HSE06 run on Hf7SiO16 in P1 finished: theoretical E_gap = 6.08 eV
HSE06 run on BaIBr in Pnma finished: theoretical E_gap = 4.44 eV [experiment: band gap 5.58 eV (measured exciton peak)]
HSE06 run on BeB₂C₂ in Pmmn finished: theoretical E_gap = 1.10 eV
HSE06 run on NbV₃O₈ in Cmmm finished: theoretical E_gap = 1.55 eV
HSE06 run on HfWO₄ in Cmmm finished: theoretical E_gap = 1.19 eV
r2SCAN run on Ba₃Sn₂O₇ in I4/mmm finished: theoretical E_gap = 2.62 eV
r²SCAN+rVV10 run on Mg₃Ga₂Se₆ in R3 finished: theoretical E_gap = 1.83 eV
r2SCAN run on KMn₂N₂ in I4/mmm finished: theoretical E_gap = 0.00 eV